LaIrH6 (R-3m), -2.4% biaxial strain in the (11-20) plane
functional: r2SCAN meta-GGA
ε(0): 24.1

intermetallic K4ZnBi2 (No. 166)
functional: r2SCAN meta-GGA
remark: doubtful
ε(0): 8.5

cesium iridium selenide CsIrSe2 (No. 164)
functional: DFT (PBEsol)
ε(0): 13.3

CsB3S5 (No. 1)
functional: DFT (PBEsol)
ε(0): 6.1

CaSnN2 (I-42d)
functional: DFT (PBEsol)
remark: doubtful
ε(0): 14.3

K2BeGeCl6 (No. 146)
functional: DFT (PBEsol)
ε(0): 5.9

mercury magnesium sulfide HgMg4S5 (No. 119)
functional: r2SCAN+D4
ε(0): 8.6

Al5C3N (No. 186), +1% uniaxial strain parallel to [11-20]
functional: DFT (PBEsol)
ε(0): 15.5

Li3BrICl (Cc), +1.5% biaxial strain in the (100) plane
functional: DFT (PBEsol)
ε(0): 5.1

Cd2HfSnO6 (R3), -3% biaxial strain in the (0001) plane
functional: r2SCAN meta-GGA
ε(0): 16.3

Mg2AlNO2 (Cmc21)
functional: DFT (PBEsol)
ε(0): 7.2

ScBS3 (C2/m)
functional: DFT (PBEsol)
remark: doubtful
ε(0): 15.7

α-Zn2V2O7 (No. 15), under biaxial strain of +2% in the (001) plane
functional: r2SCAN meta-GGA
ε(0): 9.7
measured: unstrained Zn2V2O7 (C2/c): static permittivity = 9.67 (polycrystal, microwave dielectric measurement)

B2CSe (I-42d)
functional: DFT (PBEsol)
remark: doubtful
ε(0): 10.4

Sc2ZnSiO6 (No. 146)
functional: r2SCAN+D3(BJ)
ε(0): 16.8

barium aluminum oxide BaAl2O4 (No. 5), -1.2% uniaxial strain parallel to [001]
functional: DFT (PBEsol)
ε(0): 12.7